[SOGGA] Ni3Cu2Ga in Cmmm, neutral Ga-on-Cu antisite, 36-atom cell: DOS within ~0.4 eV of EF = 0.617 states/eV per atom
[r2SCAN+D3(BJ)-ATM] Li₅PS in P4/mmm, C-for-P substitution (CP), substitution level 1/8: net spin magnetic moment per cell = 1 μB, largest local spin magnetic moment μ_spin = 0.478 μB
[HSE06] TlTaF₆ in Fm-3m, Zr-for-Ta substitution (ZrTa), substitution level 1/4 (remark: doubtful: it includes the strain energy of another functional's geometry): energy of substitution = 1.75 eV
[HSE12s] Ba₃SrNb₂O₉ in P-3m1, As-for-O substitution (AsO) (6-fold site), substitution level 1/18: calculated electronic gap between occupied and empty levels = 0.000 eV
[HSE06] NaScIn₂Cl₆ in R3, neutral antisite Sc on the In sublattice (ScIn) (site 1 of 2), periodic cell with 30 atoms (remark: doubtful: the cells may be in different spin or electronic states, so their differences needn't come from the stated change): net spin magnetic moment per cell = 2 μB, largest local spin magnetic moment μ_spin = 0.722 μB
[PBEsol] Ni₈Te(001) surface in I4/mmm, 7.2 Å thin film: work function φ = 4.88 eV
[r²SCAN] NbV2Mo3Si2 in C2: ρ = 7.834 g/cm3, average nearest-neighbor distance = 2.480 Å, average distance from V to its 14 nearest neighbors = 2.817 Å, average distance from Nb to its 14 nearest neighbors = 2.821 Å
[HSE06] SiO₂(001) surface in P2₁/c, 4.1 Å thin film: calculated minimum vertical band gap = 7.382 eV; vs lab value: bulk SiO2 (P42/mnm): optical gap = 8.75 eV (single crystal, 290 K, optical absorption threshold)
[WC] Hf₆C₃N₂O(100) surface in C2/m, 6.8 Å thin film: calculated band gap = 0.00 eV
[optB88-vdW] WC-type NbN, Pd-for-Nb substitution (PdNb), substitution level 1/18 (remark: doubtful: it includes the strain energy of another functional's geometry): energy of substitution = 3.91 eV
[r²SCAN] Zr₂V₃Cr in R-3m, Ti-for-vanadium substitution (Ti_V), substitution level 1/12: energy of substitution = 0.26 eV
[HSE06] Na₄LiI₅(100) surface in Immm, 8.9 Å thin film: surface energy γ = 0.18 J m⁻²